DFT results

In$_2$Sn$_2$O$_7$ in Fd-3m, no. 227, P = 6 GPa by PET-OMAD-S (machine-learned potential) => V/N 11.9 Å³ per atom
HZO (HfZrO$_4$) in R-3m, no. 166 by MACE-MPA-0 (machine-learned potential) => V/N 11.2 Å³ per atom
Pt$_3$PdSi$_4$ in Pm, no. 6 by PBEsol => V/N 14.8 Å³ per atom
Li$_5$GdO$_4$ in Pmmn, no. 59 by PBE+U => V/N 12.4 Å³ per atom
aluminum nitride (AlN) in Fm-3m, no. 225 by r2SCAN => V/N 8.2 Å³ per atom [lab value: AlN (P63mc): volume 10.43 Å³/atom (diffraction)]
InGaPSb in Pmm2, no. 25 by MACE-MPA-0 (machine-learned potential) => V/N 28.0 Å³ per atom
fluorite-type platinum dialuminide by PBEsol => V/N 17.2 Å³ per atom [lab value: volume 17.20 Å³/atom (diffraction)]
SrAl$_2$Si$_2$ in P-3m1, no. 164, (0001) biaxial strain, ε = +3% by PBE => V/N 23.8 Å³ per atom